formula  space group  case  method  remark  result  measured
VCo3Ni4  I4/mmm  (100) surface, 6.9 Å film  r2SCAN meta-GGA  doubtful  net magnetic moment 0.79 μB per atom  -
GaSb (gallium(III) antimonide)  #166  -  HSE06 hybrid DFT  -  calculated smallest direct gap 0.696 eV  GaSb (sphalerite, F-43m): band gap = 0.7 eV
SrTcO3  #12  (100) surface, 6.1 Å thick film  r2SCAN meta-GGA  -  surface energy 0.53 J/m²  -
Zn3Ru2OsF18  #143  -  SevenNet-0 (machine-learned potential)  -  bulk modulus 19 GPa  -
Ba2PbPdO4  #139  -  mBJ  -  calculated band gap 0.00 eV  -
AuAg6Zn2  -  (110) surface slab, thickness ≈ 11 Å, indices referred to the ordered cell, In substituted for the outermost Ag  GGA-PBEsol  -  density of states within about 0.2 eV of the Fermi level 0.327 states/eV per atom  -
Ti5V3C4  #8  -  r2SCAN meta-GGA  -  density of states within about 0.4 eV of the Fermi level 0.685 states/eV per atom  -
ErIr2Si2  I4/mmm  -  GGA-PBEsol  -  spin polarisation near the Fermi level -74.14 %; largest spin moment on one atom 2.552 μB  ordered moment = 8.76 μB (for Er, neutron diffraction and Mössbauer study)
NbV2C2  #166  -  r2SCAN meta-GGA  -  bulk modulus 244 GPa  -
ordered ZnTa0.5Nb1.5N4  #166  -  GGA-PBEsol  -  shear modulus (Hill average) 115.2 GPa; Young's modulus (Hill average) 293.5 GPa; highest zone-centre vibration of the computed cell 726.6 cm⁻¹; Poisson's ratio (Hill average) 0.274; longitudinal speed of sound in a polycrystal 7.209 km/s; transverse speed of sound in a polycrystal 4.025 km/s  -
HfPtNiZn  #119  neutral Ni-on-Pt antisite defect, supercell size: 32 atoms  r2SCAN meta-GGA  -  mean outward shift of the defect site's first shell of neighbours -0.044 Å; largest shift of a host atom 0.086 Å  -
Pd2P  Fm-3m  (311) surface, 8.5 Å film  rev-vdW-DF2  -  density of states within about 0.2 eV of the Fermi level 0.683 states/eV per atom  -
Au6AgIn2  -  (100) surface slab, slab thickness of about 9 Å  HSE06 hybrid DFT  -  work function 4.39 eV  -
Al5BN3As3  #156  substitutional P impurity at the N site (site 1 of 3), 1/12 substitution  HSE06 hybrid DFT  -  density of states within about 0.4 eV of the Fermi level 0.060 states/eV per atom  -
Cr4Fe  C2/m  -  MEAM (force field)  without LO-TO splitting  highest zone-center phonon frequency 276 cm⁻¹  -
AgCu2Al  #59  (100) surface, 6.4 Å thick film  HSE06 hybrid DFT  -  work function 4.69 eV  -
CaGeO3 (calcium metagermanate)  #148  (11-20) surface, 10.3 Å thick film  GGA-PBEsol  -  electron affinity 3.10 eV  -
MgPt2In  P4/mmm  Zn substituting for In, 1 in 8  r2SCAN+SOC  -  substitution energy -0.21 eV  -
TiHf2NbO8  Pmm2  -  PBEsol+DMFT  -  largest lasting moment of a d shell in the paramagnet 0.136 μB; largest instantaneous moment of a d shell 1.429 μB  -
Ba3In2Ge2  Immm  (100) surface, 4.5 Å film  WC  -  calculated band gap 0.00 eV  -
Ba2CoN2  C2/m  (010) surface, 5.6 Å film  HSE06 hybrid DFT  doubtful: the cells may be in different spin or electronic states, so their differences needn't come from the stated change  net magnetic moment 0.40 μB per atom  -
WRh5  Amm2  -  PET-MAD-S 1.6 (machine-learned potential)  -  formation energy -0.11 eV per atom  -
ordered Zr0.25Ti0.75CoNiZn  #23  -  BEEF-vdW  -  density of states within about 0.4 eV of the Fermi level 0.665 states/eV per atom  -
ScIr2Ga4  #166  substitutional Sn impurity at the Ga site (10-fold site), 1/16 substitution  r2SCAN meta-GGA  -  substitution energy 0.68 eV  -
Ba5V5O14  #164  -  PBEsol+U  -  density of states within about 0.4 eV of the Fermi level 0.212 states/eV per atom; spin polarisation near the Fermi level 99.70 %; largest spin moment on one atom 2.136 μB  -
PtPd6Au2  C2/m  (100) surface, 4.2 Å film  GGA-PBEsol  -  work function 5.08 eV  -
CoPtNi2Al4  #139  neutral Al vacancy, supercell size: 32 atoms  r2SCAN meta-GGA  -  density of states within about 0.4 eV of the Fermi level 0.331 states/eV per atom; spin polarisation near the Fermi level 0.89 %; net spin moment of the cell 6.143 μB; largest spin moment on one atom 1.339 μB  -
HfZr2  #63  -  r2SCAN meta-GGA  -  volume 23.1 Å³ per atom  -
Ta2AuAl  #139  (100) surface, 7.8 Å thick film  r2SCAN+SOC  -  density of states within about 0.2 eV of the Fermi level 0.661 states/eV per atom  -
NbVB  #139  (100) surface, 9.9 Å thick film  optB88-vdW  doubtful: it includes the strain energy of another functional's geometry  surface energy 3.38 J/m²  -
BaSrFe2O6  P4/mmm  -  PBEsol+DMFT  -  largest lasting moment of a d shell in the paramagnet 3.756 μB; largest instantaneous moment of a d shell 3.918 μB  -
Au3Cu5  #65  neutral Cu-on-Au antisite defect (next to 4 Au and 8 Cu), supercell size: 32 atoms  HSE06 hybrid DFT  -  density of states within about 0.4 eV of the Fermi level 0.212 states/eV per atom  -